Computed values

Pb$_{3}$BrI$_{5}$ (space group P3m1, trigonal); HSE06@PBE; theoretical band gap: 2.75 eV
Bi$_{2}$AuCuS$_{4}$ (space group Pm, monoclinic), (001) biaxial strain, ε = +1.5%; PBE0 (remark: doubtful: the step to a band edge, which was taken from another method's bands, may not hold here); theoretical band gap: 1.44 eV
CdAgPO4 (space group Cmcm), -1.5% biaxial strain in the (001) plane, other dimensions held; r²SCAN; theoretical band gap: 1.52 eV
Pb$_{2}$SnTiO$_{6}$ (space group P4/mmm, tetragonal), at a pressure of 12 GPa; r²SCAN; theoretical band gap: 2.98 eV
hexagonal lanthanum oxysulfide; LAK; theoretical band gap: 3.61 eV
YBiV$_{2}$O$_{8}$ (space group I-4m2, tetragonal), (110) biaxial strain, ε = -1.5%; mBJ; theoretical band gap: 3.29 eV [measured: unstrained Bi0.5Y0.5VO4 (alloy, I41/amd): band gap 2.7 eV (diffuse reflectance onset)]
Ru$_{6}$MoSi$_{6}$ (space group P6/mmm, hexagonal), in the Co$_{6}$MoSi$_{6}$ lattice; GGA-PBEsol; theoretical band gap: 0.00 eV
CdZn$_{5}$O$_{6}$ (space group P3m1, trigonal), at a pressure of 8 GPa; HSE06@PBE; theoretical band gap: 1.75 eV
γ-Si3N4 (space group Fd-3m), +1.6% biaxial strain in the (001) plane; GGA-PBE; theoretical band gap: 3.10 eV [measured: unstrained Si3N4 (c (cubic), Fd-3m): band gap 4.8 eV]
VMnNiGe (space group F-43m, cubic), at a pressure of 16 GPa; GGA-PBE; theoretical band gap: 0.00 eV
Re$_{3}$Mn$_{3}$Pt$_{2}$ (space group Amm2, orthorhombic); GGA-PBE; theoretical band gap: 0.00 eV
BaCaTi$_{2}$O$_{6}$ (space group P4/mmm, tetragonal), under uniaxial strain of -1.6% in the [110] direction; r²SCAN; theoretical band gap: 2.21 eV